Task: estimate the HSE06@PBE result for CdZn$_{2}$S$_{3}$(100) [No. 119] (3.9 Å slab).
Answer: calculated direct band gap 3.391 eV

Q: What does HSE06@PBE give for Ta2O5 [Pmmn]?
A: The calculated direct band gap is 4.545 eV.
Experiment gives Ta2O5 (Amm2) a band gap of 4.0 eV (powder, diffuse reflectance).

Q: What does PBE+D3(BJ) give for CuInSe$_{2}$(11$\bar{2}$0) [No. 156] (4.1 Å slab)?
A: The calculated direct band gap is 1.018 eV.
As measured, bulk CuInSe2 (chalcopyrite, I-42d) has a band gap of 1.04 eV (single crystal, 300 K, spectroscopic ellipsometry).

Task: estimate the DFT-PBE result for ordered GaP$_{0.6}$As$_{0.4}$ [No. 160].
Answer: calculated direct band gap 0.852 eV
In the lab, GaP0.6As0.4 (alloy, F-43m) shows a smallest direct gap of 2.16 eV (polycrystal, 1e+17 carriers per cm³, 300 K, electroreflectance).

Task: estimate the HSE06@PBE result for ordered CdS$_{0.5}$Se$_{0.5}$(11$\bar{2}$0) [No. 156] (8.4 Å slab).
Answer: calculated direct band gap 2.595 eV

Task: estimate the HSE06@PBE result for ordered Hf$_{0.5}$Zr$_{0.5}$O$_{2}$(010) [No. 59] (7.2 Å slab).
Answer: calculated direct band gap 5.523 eV

Task: estimate the DFT-r2SCAN result for SnSeS [Imma].
Answer: calculated direct band gap 0.740 eV

Q: What does HSEsol give for a nanosheet of β-HfNBr (3 monolayers)?
A: The calculated direct band gap is 3.458 eV.

Task: estimate the r²SCAN+rVV10 result for a sheet of 2H-PbI2 [P-3m1] (2 layers).
Answer: calculated direct band gap 2.830 eV
Measurements on bulk PbI2 (hexagonal, P-3m1) find a band gap of 2.3 eV (300 K, direct).

Q: What does DFT-HSE06 give for rutile SnO$_{2}$(001) (8.1 Å slab)?
A: The calculated direct band gap is 1.931 eV.
Measurements on bulk SnO2 (P42/mnm) find an optical gap of 3.63 eV (powder, diffuse reflectance).

Task: estimate the HSE06@PBE result for a nanosheet of ordered Sb$_{2}$Se$_{1.5}$Te$_{1.5}$ [No. 8] (2 monolayers).
Answer: calculated direct band gap 0.638 eV

Task: estimate the HSE06@PBE result for ordered Cd$_{0.5}$Zn$_{0.5}$S [No. 160].
Answer: calculated direct band gap 2.235 eV

Task: estimate the LAK result for the (311) surface of antifluorite Mg2Ge [Fm-3m] (17.3 Å film).
Answer: calculated direct band gap 0.180 eV
When bulk Mg2Ge (Fm-3m) is measured, the smallest direct gap is 1.64 eV.

Task: estimate the PBE0@PBE result for the (010) surface of PbCd4S5 [C2/m] (5.8 Å film) (remark: doubtful).
Answer: calculated direct band gap 1.347 eV

Q: What does HSE06@PBE give for a sheet of Bi2SSeTe [R3m] (3 layers)?
A: The calculated direct band gap is 1.026 eV.

Q: What does DFT-HSE06 give for the (11-20) surface of Al2CS [R3m] (5.2 Å film)?
A: The calculated direct band gap is 0.764 eV.